[DFT (r2SCAN)] PtVGeSi (space group P4mm), on the lattice of PtNiGeSi: electronic DOS in a window of about ±0.2 eV centered on the Fermi energy = 0.652 states/eV per atom, mean Fermi speed = 2.986 10⁵ m/s
[BEEF-vdW] cubic HfZrIr6B (space group F-43m): electronic DOS in a window of about ±0.2 eV centered on the Fermi energy = 0.403 states/eV per atom
[PBEsol+U+SOC] tetragonal BaMg2Ag4 (space group I4/mmm): electronic DOS in a window of about ±0.2 eV centered on the Fermi energy = 0.327 states/eV per atom
[revTPSS] rhombohedral Ga4NAs2P (space group R3m), at 2.5 GPa: electronic DOS in a window of about ±0.2 eV centered on the Fermi energy = 0.061 states/eV per atom
[LAK] Ti2CrRuN4 (space group P-6m2): electronic DOS in a window of about ±0.2 eV centered on the Fermi energy = 0.596 states/eV per atom
[HSE12s] cubic RuPtPdCu (space group F-43m), on the lattice of FePtPdCu: electronic DOS in a window of about ±0.2 eV centered on the Fermi energy = 0.460 states/eV per atom, spin polarisation near the Fermi level = -52.75 %, maximum atom-resolved spin moment = 2.690 μ_B
[r2SCAN-L] CsCl-type uranium monoarsenide: electronic DOS in a window of about ±0.2 eV centered on the Fermi energy = 0.652 states/eV per atom, mean Fermi speed = 1.624 10⁵ m/s, spin polarisation near the Fermi level = 90.10 %, maximum atom-resolved spin moment = 2.826 μ_B; vs experiment: UAs (Fm-3m): ordered moment 2.2 μB (for U)
[SCAN+rVV10] TaPtSe3Te (space group Cm): electronic DOS in a window of about ±0.2 eV centered on the Fermi energy = 0.537 states/eV per atom
[DFT (PBEsol)] monoclinic Co3PdGe4 (space group C2/m): electronic DOS in a window of about ±0.2 eV centered on the Fermi energy = 0.630 states/eV per atom, VRH shear modulus G = 70.65 GPa, E_VRH = 185.5 GPa, ν_VRH = 0.313, longitudinal acoustic velocity (polycrystalline average) = 5.435 km s⁻¹, transverse elastic wave velocity in the polycrystal = 2.835 km s⁻¹
[DFT (r2SCAN)] cubic CoCuAs (space group F-43m): electronic DOS in a window of about ±0.2 eV centered on the Fermi energy = 0.858 states/eV per atom, mean Fermi speed = 4.396 10⁵ m/s, VRH shear modulus G = 31.74 GPa, E_VRH = 88.97 GPa, elastic tensor component C11 = 175.5 GPa, elastic tensor component C12 = 138.4 GPa
[DFT (r2SCAN)] tetragonal MgZr2Mo (space group P4/mmm), +2.25% uniaxial strain along [001]: electronic DOS in a window of about ±0.2 eV centered on the Fermi energy = 0.927 states/eV per atom, mean Fermi speed = 3.139 10⁵ m/s, ΔE vs. the undeformed cell = 1.490 meV per atom, uniaxial stress (+ tensile, − compressive) = 1.000 GPa
[DFT (r2SCAN)] tetragonal Pd8SeS (space group P-4), +0.8% uniaxial strain along [100]: electronic DOS in a window of about ±0.2 eV centered on the Fermi energy = 0.486 states/eV per atom, ΔE vs. the undeformed cell = 0.377 meV per atom, uniaxial stress (+ tensile, − compressive) = 0.957 GPa
[DFT (PBEsol)] tetragonal CaCoGe (space group P4/nmm), at 6 GPa: electronic DOS in a window of about ±0.2 eV centered on the Fermi energy = 0.657 states/eV per atom
[LDA (VWN)] TaTe2 (space group R3m), at 6 GPa: electronic DOS in a window of about ±0.2 eV centered on the Fermi energy = 0.855 states/eV per atom, mean Fermi speed = 2.722 10⁵ m/s
[DFT (PBEsol)] monoclinic Y4AuAsSe2 (space group P2/m), -0.8% uniaxial strain along [010]: electronic DOS in a window of about ±0.2 eV centered on the Fermi energy = 0.505 states/eV per atom, ΔE vs. the undeformed cell = 0.441 meV per atom, uniaxial stress (+ tensile, − compressive) = -0.666 GPa
[hybrid DFT (HSE06)] orthorhombic Mg3YLu2Ir2Au (space group Amm2): electronic DOS in a window of about ±0.2 eV centered on the Fermi energy = 0.424 states/eV per atom
[revTPSS] monoclinic IrPb2 (space group C2/m): electronic DOS in a window of about ±0.2 eV centered on the Fermi energy = 0.528 states/eV per atom
[TM] cubic MnPd2Li (space group Fm-3m), on the lattice of MnPd2Ga: electronic DOS in a window of about ±0.2 eV centered on the Fermi energy = 0.261 states/eV per atom, mean Fermi speed = 7.601 10⁵ m/s, spin polarisation near the Fermi level = -6.24 %, maximum atom-resolved spin moment = 3.962 μ_B
[DFT (PBEsol)] rhombohedral WCr4Mo2 (space group R-3m): electronic DOS in a window of about ±0.2 eV centered on the Fermi energy = 0.684 states/eV per atom
[DFT (r2SCAN)] rhombohedral AlGa (space group R-3m), -0.5% biaxial strain in the (0001) plane: electronic DOS in a window of about ±0.2 eV centered on the Fermi energy = 0.368 states/eV per atom, mean Fermi speed = 15.06 10⁵ m/s
[DFT (PBEsol)] monoclinic Zr2Ti2C3 (space group C2/m): electronic DOS in a window of about ±0.2 eV centered on the Fermi energy = 0.435 states/eV per atom
[DFT (PBEsol)] cubic Rh7Ag (space group Fm-3m), -2.4% biaxial strain in the (001) plane: electronic DOS in a window of about ±0.2 eV centered on the Fermi energy = 1.509 states/eV per atom, ΔE vs. the undeformed cell = 19.96 meV per atom, mean in-plane stress (negative in compression) = -9.873 GPa
[DFT (PBEsol)] Os2Fe4GaSn (space group Amm2), -1.2% biaxial strain in the (010) plane: electronic DOS in a window of about ±0.2 eV centered on the Fermi energy = 0.953 states/eV per atom, spin polarisation near the Fermi level = -19.89 %, maximum atom-resolved spin moment = 2.161 μ_B, ΔE vs. the undeformed cell = 4.065 meV per atom, mean in-plane stress (negative in compression) = -3.833 GPa
[DFT (r2SCAN)] rhombohedral Pt3Cu4 (space group R3m), +1% biaxial strain in the (0001) plane: electronic DOS in a window of about ±0.2 eV centered on the Fermi energy = 0.474 states/eV per atom, ΔE vs. the undeformed cell = 3.056 meV per atom, mean in-plane stress (negative in compression) = 3.498 GPa